Computed values

We ran r2SCAN on NaLi2Pt2Zn3 (R3m) and found that its formation enthalpy is -0.47 eV atom⁻¹. We ran r2SCAN on aluminium trifluoride (AlF₃) (Im3̄, #204) and found that its formation enthalpy is -3.87 eV atom⁻¹. Measurements on AlF3 (R-3c) find a formation enthalpy of -1504 kJ/mol, or -3.897 eV/atom (298 K). We ran r2SCAN on Cs₂ReO₂F₄ (C2/m, #12) and found that its formation enthalpy is -2.53 eV atom⁻¹. We ran r²SCAN+U+rVV10 on LiMnO2 (Cmc21) and found that its formation enthalpy is -2.12 eV atom⁻¹. In the lab, LiMnO2 (Pmmn) shows a formation enthalpy of -839.4 kJ/mol, or -2.175 eV/atom (powder, 300 K). When RbCuHfS₃ (Cmcm, #63) is calculated with r2SCAN, the formation enthalpy is -1.49 eV atom⁻¹. When RbLiBeCl₄ (I4̄, #82) is calculated with PBE, the formation enthalpy is -1.76 eV atom⁻¹. When (H₃O)H₂SO₄(HSO₄)·H₂O (P1, #1) (no spin) is calculated with r2SCAN, the formation enthalpy is -1.16 eV atom⁻¹. We ran r2SCAN on CsTaS₃ (Pna2₁, #33) and found that its formation enthalpy is -1.37 eV atom⁻¹. We ran r2SCAN on K₂HgPb (Cmcm, #63) and found that its formation enthalpy is -0.31 eV atom⁻¹. We ran r²SCAN+rVV10 on FeCoPt₂ (Pmmn, #59) and found that its formation enthalpy is -0.27 eV atom⁻¹. We ran r2SCAN on Hf₂Zr₃N (P6₃/mmc, #194) and found that its formation enthalpy is -0.64 eV atom⁻¹. When MnO (Pm-3n) is calculated with r²SCAN+U, the formation enthalpy is -1.87 eV atom⁻¹. In experiments on MnO (Fm-3m), the formation enthalpy is -385 kJ/mol (298 K). When C15 SrPt₂ is calculated with PBE, the formation enthalpy is -0.85 eV atom⁻¹. We ran r²SCAN+rVV10 on HgTlSi₇As (R3m, #160) and found that its formation enthalpy is 0.06 eV atom⁻¹. When C₃H₇O₃Br (P1, #1) is calculated with r²SCAN+D4, the formation enthalpy is -0.40 eV atom⁻¹. When VRuIrZn (P4/nmm) is calculated with r2SCAN, the formation enthalpy is -0.45 eV atom⁻¹.